[HSE06] BaSn2Te3 in C2/c, (010) surface, 9.9 Å film: calculated lowest direct bandgap = 1.315 eV
[HSE06] Al2GaScO6 (10-10) surface in P-3m1, no. 164, d_slab = 5.4 Å: calculated lowest direct bandgap = 3.869 eV
[HSE06] InCuS2, (010) film, with a thickness of about 8 Å, orientation given in the ordered crystal's own axes: calculated lowest direct bandgap = 1.843 eV
[r2SCAN+rVV10] CuAuSeS3 (001) surface in P2_1/m, no. 11, d_slab = 7.6 Å: calculated lowest direct bandgap = 1.090 eV
[HSEsol+SOC] ordered PbS0.2Te0.8 (010) surface in C2/m, no. 12, d_slab = 9.0 Å: calculated lowest direct bandgap = 1.115 eV
[HSEsol+SOC] AlHg2KS4 (100) surface in I222, no. 23, d_slab = 12.8 Å: calculated lowest direct bandgap = 3.088 eV
[TASK] MgSO4 (110) surface in I4_1/amd, no. 141, d_slab = 11.6 Å: calculated lowest direct bandgap = 8.123 eV
[HSE06+D3] SnMgAt4 in C2/m, no. 12, sheet, 1-layer: calculated lowest direct bandgap = 2.720 eV
[HSE06] Sc2S3 in R-3c, (10-10) surface, 3.7 Å film: calculated lowest direct bandgap = 3.674 eV; vs observed: bulk Sc2S3 (Fddd): band gap 2.53 eV (powder, diffuse reflection spectroscopy)
[mBEEF] Zn4BeS5 (100) surface in I-4m2, no. 119, d_slab = 3.7 Å: calculated lowest direct bandgap = 3.566 eV
[HSE03] Bi2CaO4 (001) surface in C2/m, no. 12, d_slab = 18.3 Å: calculated lowest direct bandgap = 3.038 eV
[GW (G0W0@PBE)] SnSrS2 in Cm, no. 8: calculated lowest direct bandgap = 0.794 eV
[r2SCAN] Cs2Ga2As2O, (110) film, about 8 Å thick (on the ordered crystal's own axes), with Tl for the outermost Cs: calculated lowest direct bandgap = 1.757 eV
[HISS] SnZnGe2O6 in C2/c, (001) surface, 10.6 Å film: calculated lowest direct bandgap = 3.944 eV
[BEEF-vdW] RaBe2P2 in I4/mmm, (100) surface, 7.5 Å film: calculated lowest direct bandgap = 0.441 eV
[PBEsol] ordered Mg0.5Cd0.5S0.75Te0.25 (11-20) surface in P3m1, no. 156, d_slab = 8.4 Å: calculated lowest direct bandgap = 1.843 eV
[HSE06] HgCu2GeS3Se (010) surface in Cm, no. 8, d_slab = 11.7 Å: calculated lowest direct bandgap = 1.628 eV
[PBEsol+D3(BJ)] AgIBr2 in C2/m, (100) surface, 7.4 Å film: calculated lowest direct bandgap = 0.444 eV
[PBEsol] Cd2HgTe3 in Cmc21, (100) surface, 13.8 Å film: calculated lowest direct bandgap = 0.986 eV
[HISS] α-rhombohedral B (10-11) surface, d_slab = 4.0 Å: calculated lowest direct bandgap = 0.700 eV; vs observed: B (amorphous): smallest direct gap 2.08 eV (298 K, onset of direct absorption, tentative assignment, 0.37 um film, optical absorption)
[sX-LDA] Li2TeS3 in P21/c, (001) surface, 7.7 Å film: calculated lowest direct bandgap = 1.591 eV; vs observed: bulk Li2TeS3 (P21/c): band gap 1.95 eV (powder, diffuse reflectance)
[PBEsol] GaCsCl3 (010) surface in P-1, no. 2, d_slab = 13.3 Å: calculated lowest direct bandgap = 3.791 eV
[PBEsol] AlZnPS, (11-20) film, ~13 Å thick, indexed on the ordered crystal's axes, outermost P replaced by As: calculated lowest direct bandgap = 1.991 eV
[HSE06] PdRbCsSe2 (100) surface in Imm2, no. 44, d_slab = 7.6 Å: calculated lowest direct bandgap = 1.249 eV